cubic Pt6AuBi in #225 was studied in hybrid DFT (HSE06), where its frequency of the lowest Γ-point optical mode (negative values denote imaginary frequencies) equals 54.63 cm^-1. rhombohedral SrNa6F8 in #148 was studied in DFT (PBEsol), where its E_form equals -2.86 eV atom⁻¹. Within PBEsol+D3, Ga3P2As in P3m1 (-0.75% biaxial strain in the (0001) plane) is found to have a calculated energy gap of 1.26 eV. orthorhombic Ti3Mn in #71 (at 3 gigapascals) was studied in hybrid DFT (HSE06) (remark: without LO-TO splitting), where its ω_max(Γ) equals 308 cm^-1. Within DFT (LDA), monoclinic In4Se5S in #8 (-2.4% strain applied along the [010] axis) is found to have a V/N of 23.8 Å3/atom. Within hybrid DFT (HSE06), trigonal Rb3ClBr2 in #164 (same cell size and shape as Cs3ClBr2) is found to have a calculated energy gap of 5.10 eV. Within PBEsol+DMFT, TiFeNiAl in F-43m is found to have a calculated energy gap of 0.00 eV. In experiments on Y2S3 (P21/m), the volume is 23.57 Å³/atom (293 K, diffraction). Within DFT (r2SCAN), Y2S3 in C2/m is found to have a V/N of 25.9 Å3/atom. In the lab, unstrained RuGe (B20 cubic, P213) shows a band gap of 0.15 eV (ceramic, electrical resistivity). Within DFT (r2SCAN), B20 RuGe (biaxially strained by +2.25% in the (111) plane, cell otherwise fixed) (remark: doubtful: the gap is so narrow that the bands may be crossed or inverted) is found to have a calculated energy gap of 0.13 eV. Within DFT (r2SCAN), trigonal RbIrS2 in #164 (same cell size and shape as KIrS2) is found to have a calculated lowest direct band-gap energy E_dir of 1.779 eV. rhombohedral LiRhSe2 in #166 was studied in rSCAN, where its energy at which optical absorption first reaches 10 per micrometre equals 1.295 eV, its reflectance R at λ = 589 nm equals 43.14 %, its n at 589 nm equals 3.742, its 589 nm extinction coefficient equals 1.959, its n at 193 nm equals 2.135 and its 193 nm extinction coefficient equals 1.793. trigonal Zn6SSe2Te3 in #156 was studied in GLLB-SC, where its hole eff. mass (directional harmonic avg.) equals 0.295 m_0. monoclinic Ag2Al2SSe3 in #5 (+3.6% strain along [100], no Poisson relaxation) was studied in PET-OMAD-S (machine-learned potential), where its E(ε) − E(0) equals 7.545 meV/atom and its σ_uniaxial (tensile > 0) equals 2.890 GPa. tetragonal ZrCu5Ga in #123 was studied in DFT (PBEsol), where its frequency of the lowest Γ-point optical mode (negative values denote imaginary frequencies) equals -53.29 cm^-1. Within SevenNet-0 (machine-learned potential), Rb4SnP2 in R-3m is found to have a shear modulus (VRH average) of 4.62 GPa, a Young's modulus E in the Hill approximation of 12.32 GPa, a second-order elastic constant C11 of 18.78 GPa, a second-order elastic constant C12 of 7.36 GPa, a second-order elastic constant C13 of 7.78 GPa and a second-order elastic constant C33 of 28.94 GPa. Within DFT (r2SCAN), cubic Ba2ScAuO6 in #225 is found to have a frequency of the lowest Γ-point optical mode (negative values denote imaginary frequencies) of 120.6 cm^-1, an average lattice thermal conductivity at 300 K of 6.987 W/m-K and an isotopically pure lattice thermal conductivity κ_pure at 300 K, averaged over x, y and z of 7.011 W/m-K.